formula  symmetry  case  method  result  measured
La2NiGa10  I4/mmm  -  r2SCAN  unit-cell edge length a 4.339 angstrom; unit-cell edge length c 26.07 angstrom; crystal density 6.993 g cm⁻³; mean nearest-neighbour distance 2.610 angstrom; shortest Ni–neighbor distance in the first coordination shell 2.509 angstrom; maximum distance from Ni to its first-shell neighbors 2.509 angstrom  a = 4.292, c = 26.41 Å (Ce2NiGa10 type)
black orthorhombic caesium lead triiodide  -  -0.75% isotropic strain within the (001) plane  HSE06  unit-cell edge length a 10.73 angstrom; b lattice parameter 4.824 angstrom; unit-cell edge length c 18.20 angstrom; crystal density 5.081 g cm⁻³; mean nearest-neighbour distance 3.334 angstrom; shortest Cs–neighbor distance in the first coordination shell 3.949 angstrom  CsPbI3 (Pnma): a = 10.455, b = 4.801, c = 17.773 Å (powder X-ray diffraction, on the paper's own axes)
Gd2Mn2O7  C2/m, No. 12  -  PBEsol  unit-cell edge length a 7.149 angstrom; b lattice parameter 9.026 angstrom; unit-cell edge length c 5.013 angstrom; crystal density 5.618 g cm⁻³; mean nearest-neighbour distance 1.856 angstrom; β (conventional cell) 101.4 deg  -
Ca2Ti2SnO8  C2/m, No. 12  [001] axis strained uniaxially by -1.5%  HSE06  unit-cell edge length a 11.30 angstrom; b lattice parameter 6.123 angstrom; unit-cell edge length c 5.152 angstrom; crystal density 4.220 g cm⁻³; mean nearest-neighbour distance 1.997 angstrom; shortest Ti–neighbor distance in the first coordination shell 1.883 angstrom  -